Computed values

According to HSEsol, BaCaBi2O4I2 (space group Amm2) (+1% biaxial strain in the (001) plane) has a calculated direct gap E$_g$,dir of 4.038 eV.
According to HISS, MgZn$_4$Se$_5$ (magnesium zinc selenide) (space group I$\bar{4}$m2) has a calculated direct gap E$_g$,dir of 3.033 eV.
At the r²SCAN level, C$_3$Si$_2$Ti (space group I$\bar{4}$m2) (uniaxially strained by +1.5% along [001]) shows a calculated direct gap E$_g$,dir of 1.113 eV.
At the HSE06 level, InGaB2N4 (space group Amm2) shows a calculated direct gap E$_g$,dir of 3.206 eV.
Experiment gives BaS3 (P-421m) an optical gap of 2.6 eV (give or take 0.1, at room temperature, from a Tauc plot of transmittance, on a polycrystalline film). At the HSE06 level, barium trisulfide (BaS$_3$) (space group Cmcm) (with the lattice vectors of BaSe$_3$) shows a calculated direct gap E$_g$,dir of 2.190 eV.
At the DD-RSH-CAM level, InGaAlP$_3$ (indium gallium aluminum phosphide) (space group P3m1) (+1% equibiaxial strain in (0001)) shows a calculated direct gap E$_g$,dir of 1.881 eV.
According to r²SCAN, C$_2$H$_3$AgClN (space group P2$_1$/m) has a calculated direct gap E$_g$,dir of 3.477 eV.
According to SOGGA11-X, cesium hexafluoroaurate (CsAuF$_6$) (space group R$\bar{3}$) (-2% equibiaxial strain in (10$\bar{1}$0)) has a calculated direct gap E$_g$,dir of 7.083 eV.
At the r²SCAN level, Cu$_2$LuO$_2$ScSe$_2$ (space group P4mm) shows a calculated direct gap E$_g$,dir of 1.669 eV.
At the M05-2X level, Al$_2$BGaP$_4$ (space group R3m) shows a calculated direct gap E$_g$,dir of 4.065 eV.
As measured, unstrained HfSe2 (1T, P-3m1) has a smallest direct gap of 2.02 eV (reflectivity). According to HSE06+D3(BJ), 1T-hafnium diselenide (uniaxially strained by -0.5% along [0001]) has a calculated direct gap E$_g$,dir of 2.243 eV.
At the HSE06 level, Al$_2$As$_3$Ga$_2$Sb (space group C2) (-1% equibiaxial strain in (001)) shows a calculated direct gap E$_g$,dir of 1.537 eV, a total energy per atom referenced to zero strain of 2.040 meV/atom and a mean in-plane stress σ$_∥$ (positive = tensile) of -1.353 GPa.
At the CAM-B3LYP level, Al$_2$PSb (space group R3m) ((10$\bar{1}$0)-plane biaxial strain: -4.5%, cell clamped out of plane) shows a calculated direct gap E$_g$,dir of 3.652 eV.
According to HSE06, Ga$_3$NP$_2$ (space group C222) has a calculated direct gap E$_g$,dir of 0.927 eV.
Measurements on ZnMoO4 (wolframite, P2/c) find a band gap of 3.22 eV. At the SCAN level, zinc molybdate (ZnMoO$_4$) (space group I4$_1$/a) shows a calculated direct gap E$_g$,dir of 2.127 eV.
At the HSE06+D3(BJ) level, downeyite (selenium(IV) oxide) (-2% equibiaxial strain in (001)) shows a calculated direct gap E$_g$,dir of 5.389 eV, a total energy per atom referenced to zero strain of 2.423 meV/atom and a mean in-plane stress σ$_∥$ (positive = tensile) of -1.454 GPa.